In experiments on NiSi (Pnma), the volume is 12.15 Å³/atom (diffraction). According to SevenNet-0 (machine-learned potential), MnP-type NiSi (space group Pnma) has a V/N of 12.2 Å³ per atom. At the r2SCAN level, the cadmium hydride CdH2 (space group Fm-3m) shows a V/N of 10.8 Å³ per atom. As measured, Sn (I41/amd) has a volume of 27.06 Å³/atom (298 K, diffraction). According to PET-OMAD-S (machine-learned potential), β-Sn (space group I41/amd) has a V/N of 26.8 Å³ per atom. According to PBE+D3(BJ), the scandium gallium sulfide ScGaS3 (space group P3m1) has a V/N of 21.0 Å³ per atom.